Crystal	Space group	Method	Remark	Atomic volume [A^3/atom]	observed
A-type Gd2O3	-	rigid-ion Morse (force field)	-	14.9	Gd2O3 (Ia-3): volume 15.80 Å³/atom (293 K, diffraction)
monoclinic BaPt2InSn	P2_1/m	SevenNet-0 (machine-learned potential)	-	24.9	-
orthorhombic MgCdZn4O6	Cmmm	PBEsol	doubtful: it relaxed to a cell whose proportions differ from the given one's by over 8%	10.4	-
tetragonal SnHg3Se4	I-42m	PBEsol	-	30.7	-
Pt2ZnSi	P21/m	MACE-MPA-0 (machine-learned potential)	-	15.9	-
monoclinic TiWNi2Si2	P2_1/m	PET-OMat-S (machine-learned potential)	-	12.9	-
tetragonal Ca3ZnTa4N4O8	P-42m	r2SCAN	-	12.0	-
rhombohedral BaLa3	R-3m	PET-OMAD-S (machine-learned potential)	-	38.1	-
orthorhombic ordered CdSn0.5Si0.5P2	Ama2	PET-MAD-S 1.6 (machine-learned potential)	-	23.4	-
Co2Ni3	I4/mmm	EAM (force field)	-	11.8	-
cubic Sr6TiO8	Fm-3m	PBEsol	-	16.6	-
monoclinic Sb3AsSe6	P2_1/m	rVV10	-	28.9	-